Computed values

FeMn (space group Pm-3m)
functional: r2SCAN meta-GGA
B0: 127 GPa

tellurium (space group Pm-3m)
functional: PBE+D3(BJ)
B0: 57 GPa
experiment: Te (P3121): bulk modulus 23 GPa (298 K, isothermal)

GeSi4C5 (space group Cm)
functional: PET-MAD-S 1.6 (machine-learned potential)
B0: 201 GPa

Al4CuCdO8 (space group F-43m)
functional: SevenNet-l3i5 (machine-learned potential)
B0: 176 GPa

gallium monoselenide (space group P-6m2)
functional: PBE+D3(BJ)
B0: 31 GPa
experiment: bulk modulus 35.5 GPa (synchrotron X-ray diffraction in a diamond anvil cell)

NbTi (space group Cmmm)
functional: DFT (PBE)
B0: 138 GPa

AlY2ScO6 (space group P-6m2), on the lattice of ScIn2AlO6
functional: MACE-MPA-0+D3(BJ) (machine-learned potential)
B0: 205 GPa

Cu3PO4F3 (space group R3)
functional: MACE-MPA-0 (machine-learned potential)
B0: 31 GPa

β1-AlCu3
functional: PET-OMat-S (machine-learned potential)
B0: 132 GPa

ZnSiN2 (space group P3m1)
functional: CHGNet 0.3.0 (machine-learned potential)
B0: 152 GPa

ordered Mg0.5Cd0.5Se0.5Te0.5 (space group P3m1)
functional: DFT (PBEsol)
B0: 43 GPa

AlHgEu2 (space group Fm-3m)
functional: PET-OMat-S (machine-learned potential)
B0: 34 GPa

H12CuGeN2O6 (space group P-1)
functional: SevenNet-0+D3(BJ) (machine-learned potential)
remark: doubtful: it relaxed to a cell whose proportions differ from the given one's by over 8%
B0: 49 GPa

Ga2TeSe (space group R3m)
functional: PBE+D3(BJ)
B0: 29 GPa

zinc-blende InSb (space group F-43m)
functional: r2SCAN meta-GGA
B0: 43 GPa
experiment: bulk modulus 46.2 GPa

ordered SrZr0.5Ti0.5O3 (space group Amm2)
functional: rigid-ion Morse (force field)
remark: doubtful
B0: 175 GPa

ordered Sn0.875Si0.125 (space group P3m1)
functional: PET-OMAD-S (machine-learned potential)
B0: 43 GPa

NbHfO4 (space group Pc)
functional: MACE-MPA-0 (machine-learned potential)
B0: 218 GPa

rock-salt HfN (space group Fm-3m)
functional: DFT-LDA
B0: 310 GPa
experiment: bulk modulus 306 GPa (rock salt, from single-crystal elastic constants)

yttrium(III) phosphide (space group Fm-3m)
functional: MACE-MPA-0 (machine-learned potential)
B0: 93 GPa

HfZr3N4 (space group C2/m)
functional: SevenNet-0 (machine-learned potential)
B0: 265 GPa

fluorite-type scandium(II) hydride (space group Fm-3m)
functional: PET-OMat-S (machine-learned potential)
B0: 94 GPa
experiment: bulk modulus 114 GPa

AgLiF2 (space group Cm)
functional: PET-MAD-S 1.6 (machine-learned potential)
B0: 65 GPa

MgO (space group Fm-3m)
functional: optB88-vdW
B0: 153 GPa
experiment: bulk modulus 163.1 GPa (experimental value quoted from Sinogeikin and Bass)

PtCuMo6 (space group Pm-3)
functional: MACE-MPA-0 (machine-learned potential)
B0: 297 GPa

ordered LiInSe0.5S1.5 (space group C2)
functional: DFT (PBEsol)
B0: 38 GPa

In3Au (space group C2/m)
functional: PET-OMat-S (machine-learned potential)
remark: doubtful
B0: 39 GPa

CrHf4N5 (space group I4/m)
functional: MACE-MPA-0 (machine-learned potential)
B0: 233 GPa

RbSr2AsBr2 (space group P-6m2)
functional: PET-OMat-S (machine-learned potential)
B0: 22 GPa

titanium (space group Fm-3m)
functional: DFT (PBE)
B0: 107 GPa
experiment: Ti (P63/mmc): bulk modulus 105.1 GPa (300 K)

Sn5Si (space group P-3m1)
functional: DFT (PBEsol)
B0: 45 GPa

ordered Mg0.5Cd0.5Sc2Al (space group R-3m)
functional: PET-OMat-S (machine-learned potential)
B0: 67 GPa